Computed values

| Crystal | Space group | System | experiment | Method | Remark | Result |
|---|---|---|---|---|---|---|
| Eu4SSe2Te | Cmmm | - | - | DFT-LDA | - | density of states within about 0.2 eV of the Fermi level 1.990 states/eV per atom; spin polarisation near the Fermi level 93.80 %; largest spin moment on one atom 6.729 μB |
| Ba2SrRuO6 | I4/m | - | - | optB86b-vdW | not the ground state | density of states within about 0.2 eV of the Fermi level 0.549 states/eV per atom; spin polarisation near the Fermi level 89.64 %; largest spin moment on one atom 1.235 μB |
| La$_6$Al$_2$O | No. 225 | - | - | WC | - | density of states within about 0.2 eV of the Fermi level 1.047 states/eV per atom |
| CuSnS$_3$ | No. 148 | -0.75% uniaxial strain along [0001] | - | HSE06+D3(BJ) | - | density of states within about 0.2 eV of the Fermi level 0.487 states/eV per atom |
| Si | Cmcm | - | - | optB88-vdW | - | density of states within about 0.2 eV of the Fermi level 0.393 states/eV per atom; mean Fermi velocity 14.41 10⁵ m/s |
| TiSe$_2$ | No. 166 | - | - | MN12-L | - | density of states within about 0.2 eV of the Fermi level 0.607 states/eV per atom; mean Fermi velocity 12.30 10⁵ m/s |
| full-Heusler Co$_2$FeAl | - | +1.5% uniaxial strain along [111], other dimensions held | CoFe0.5Al0.5 (Pm-3m): ordered moment 2.68 μB (film, 10 nm, for Fe, 300 K, XMCD sum rules) | r2SCAN meta-GGA | - | density of states within about 0.2 eV of the Fermi level 0.316 states/eV per atom; mean Fermi velocity 5.500 10⁵ m/s; spin polarisation near the Fermi level 18.97 %; largest spin moment on one atom 2.957 μB; energy relative to the unstrained cell 3.155 meV/atom; uniaxial stress, positive in tension 5.779 GPa |
| HfZrInAl | P4mm | - | - | HSEsol | - | density of states within about 0.2 eV of the Fermi level 0.525 states/eV per atom; mean Fermi velocity 5.135 10⁵ m/s |
| TaAg$_2$In | No. 99 | on the lattice of ZrAg2In | - | SCAN | - | density of states within about 0.2 eV of the Fermi level 0.466 states/eV per atom; mean Fermi velocity 5.600 10⁵ m/s |
| ZrTi2AgN | #123 | uniaxial strain ε = +1% along [110] | - | HSE06 hybrid DFT | - | density of states within about 0.2 eV of the Fermi level 0.456 states/eV per atom; energy relative to the unstrained cell 1.141 meV/atom; uniaxial stress, positive in tension 2.582 GPa |
| InBi | No. 129 | +2.4% biaxial strain in the (001) plane, other dimensions held | - | r2SCAN meta-GGA | doubtful: it relaxed to a cell whose proportions differ from the given one's by over 8% | density of states within about 0.2 eV of the Fermi level 0.303 states/eV per atom; mean Fermi velocity 5.834 10⁵ m/s; energy relative to the unstrained cell 9.222 meV/atom; mean in-plane stress, positive in tension 1.794 GPa |
| fcc Ru | - | - | - | HSE06 hybrid DFT | - | density of states within about 0.2 eV of the Fermi level 0.774 states/eV per atom; mean Fermi velocity 9.418 10⁵ m/s |